First-principles data

CaMgZn4As4 (space group P2/m), Na substituting for Ca, 1 in 4 | DFT (PBEsol) | lattice parameter along the a axis: 6.830 angstrom | lattice parameter b: 4.072 angstrom | c-axis length: 7.013 angstrom | average distance from the dopant site to its 6 nearest neighbors: 2.952 angstrom | relative change in volume per atom: -0.266 %
trigonal Al3As2Sb (space group #156), Be_Al (next to 4 As), doped with 3.7% beryllium | DFT (PBE) | lattice parameter along the a axis: 4.139 angstrom | c-axis length: 10.26 angstrom | average distance from the dopant site to its 4 nearest neighbors: 2.351 angstrom | relative change in volume per atom: -1.222 %
Si2CGe (space group Pmn21), In substituting for Si (3-fold site), 6.25% In | DFT (PBEsol) | lattice parameter along the a axis: 3.417 angstrom | lattice parameter b: 7.160 angstrom | c-axis length: 4.976 angstrom | average distance from the dopant site to its 3 nearest neighbors: 2.243 angstrom | relative change in volume per atom: 2.882 %
orthorhombic Pd-Sn compound PdSn4 (space group #68) | DFT (PBEsol) | lattice parameter along the a axis: 6.429 angstrom | lattice parameter b: 11.44 angstrom | c-axis length: 6.410 angstrom | ρ: 8.193 g/cc | avg. NN distance rNN: 2.779 angstrom | shortest interatomic distance: 2.779 angstrom [experiment: a = 6.441 Å (298 K, Bond X-ray diffractometry, on the paper's own axes)]
tetragonal rhenium molybdenum oxide (ReMoO6) (space group #99), F_O (next to 2 Re), doped with 16.7% fluorine | DFT (PBEsol) | lattice parameter along the a axis: 5.336 angstrom | c-axis length: 3.877 angstrom | average distance from the dopant site to its 2 nearest neighbors: 1.939 angstrom | relative change in volume per atom: 2.243 %
In7As6Sb (space group I-4m2), Sn substituting for In (site 4 of 4), 14.3% Sn | DFT (r2SCAN) | lattice parameter along the a axis: 4.421 angstrom | c-axis length: 43.03 angstrom | average distance from the dopant site to its 4 nearest neighbors: 2.753 angstrom | relative change in volume per atom: 2.035 %
CdZn2Te3 (space group P3m1), As substituting for Te (next to 1 Cd and 3 Zn), 8.33% As | DFT (PBE) | lattice parameter along the a axis: 4.413 angstrom | c-axis length: 11.01 angstrom | average distance from the dopant site to its 4 nearest neighbors: 2.496 angstrom | relative change in volume per atom: -2.364 %
hexagonal tungsten phosphide (WP) (space group #187), O_P, site fraction 1/18 | DFT (PBEsol) | lattice parameter along the a axis: 3.187 angstrom | c-axis length: 3.219 angstrom | average distance from the dopant site to its 6 nearest neighbors: 2.453 angstrom | relative change in volume per atom: -0.664 %
fergusonite YNbO4 (space group C2/c) | DFT (r2SCAN) | lattice parameter along the a axis: 7.084 angstrom | lattice parameter b: 10.98 angstrom | c-axis length: 5.093 angstrom [experiment: a = 7.645, b = 10.999, c = 5.317 Å (structure refinement by Weitzel & Schröcke, on the paper's own axes)]
trigonal ordered Ge0.75Si0.25 (space group #156), Al_Ge (site 5 of 9), site fraction 1/27 | DFT (PBEsol) | lattice parameter along the a axis: 3.956 angstrom | c-axis length: 19.66 angstrom | average distance from the dopant site to its 4 nearest neighbors: 2.448 angstrom | relative change in volume per atom: 0.258 %
hexagonal tungsten tin sulfide (WSnS4) (space group #187) | PBE+D3(BJ) | lattice parameter along the a axis: 3.362 angstrom | c-axis length: 11.98 angstrom | ρ: 6.099 g/cc | avg. NN distance rNN: 2.501 angstrom | average nearest-neighbor distance around Sn (CN = 6): 2.545 angstrom
chalcopyrite CuAlS2 | DFT (PBE) | lattice parameter along the a axis: 5.348 angstrom | c-axis length: 10.57 angstrom | ρ: 3.397 g/cc | avg. NN distance rNN: 2.296 angstrom | shortest interatomic distance: 2.285 angstrom [experiment: a = 5.312, c = 10.42 Å (chalcopyrite), density 3.47 g/cm³ (chalcopyrite)]
monoclinic ordered WSSe0.75Te0.25 (space group #6) | r2SCAN+rVV10 | lattice parameter along the a axis: 5.627 angstrom | lattice parameter b: 3.267 angstrom | c-axis length: 13.15 angstrom | conventional unit-cell parameter β: 90.69 deg
trigonal TiSiC2 (space group #156), P_C (site 2 of 8), site fraction 1/24 | DFT (PBEsol) | lattice parameter along the a axis: 3.217 angstrom | c-axis length: 21.18 angstrom | average distance from the dopant site to its 4 nearest neighbors: 2.230 angstrom | relative change in volume per atom: 2.139 %
vanadium sulfide (VS2), sheet | DFT (PBEsol) | lattice parameter along the a axis: 3.121 angstrom | avg. NN distance rNN: 2.332 angstrom | vertical height h between the lowest and highest atoms: 2.962 angstrom | average nearest-neighbor distance around V (CN = 6): 2.332 angstrom
B20 MnGe | DFT (LDA) | lattice parameter along the a axis: 4.592 angstrom | ρ: 8.752 g/cc | avg. NN distance rNN: 2.329 angstrom | shortest interatomic distance: 2.329 angstrom [experiment: a = 4.795 Å (cubic B20, 300 K, synchrotron powder X-ray diffraction)]
tetragonal Al2SbBi (space group #115), Se_Bi, doped with 25% selenium | DFT (LDA) | lattice parameter along the a axis: 4.349 angstrom | c-axis length: 6.194 angstrom | average distance from the dopant site to its 4 nearest neighbors: 2.611 angstrom | relative change in volume per atom: -2.297 %
Si8C5Ge3 (space group P-4) | DFT (PBEsol) | lattice parameter along the a axis: 4.807 angstrom | c-axis length: 9.418 angstrom
LaCl3 (space group P-3), S substituting for Cl, 1 in 18 | DFT (PBE) | lattice parameter along the a axis: 7.631 angstrom | c-axis length: 4.381 angstrom | average distance from the dopant site to its 11 nearest neighbors: 3.301 angstrom | relative change in volume per atom: 0.610 %
trigonal ordered In0.25Ga0.75S (space group #156) | PBE+D3(BJ) | lattice parameter along the a axis: 3.666 angstrom | c-axis length: 15.67 angstrom
hexagonal WSi2, Mn_W, site fraction 1/9 | DFT (r2SCAN) | lattice parameter along the a axis: 4.570 angstrom | c-axis length: 6.568 angstrom | average distance from the dopant site to its 10 nearest neighbors: 2.570 angstrom | relative change in volume per atom: -0.899 %
beta-GaS (space group P63/mmc), under +0.8% of biaxial strain in the (0001) plane | PBE+D3(BJ) | lattice parameter along the a axis: 3.617 angstrom | c-axis length: 15.43 angstrom [experiment: unstrained GaS (2H hexagonal (beta), P63/mmc): a = 3.587, c = 15.504 Å (X-ray diffraction)]
InAlPAs (space group Pmm2), Te substituting for P, 1 in 8 | DFT (PBEsol) | lattice parameter along the a axis: 4.086 angstrom | lattice parameter b: 4.099 angstrom | c-axis length: 5.856 angstrom | average distance from the dopant site to its 4 nearest neighbors: 2.784 angstrom | relative change in volume per atom: 2.239 %
fluorite-type LuH2 (space group #225), C_H, site fraction 1/16 | DFT (r2SCAN) | lattice parameter along the a axis: 5.072 angstrom | average distance from the dopant site to its 4 nearest neighbors: 2.188 angstrom | relative change in volume per atom: 4.164 %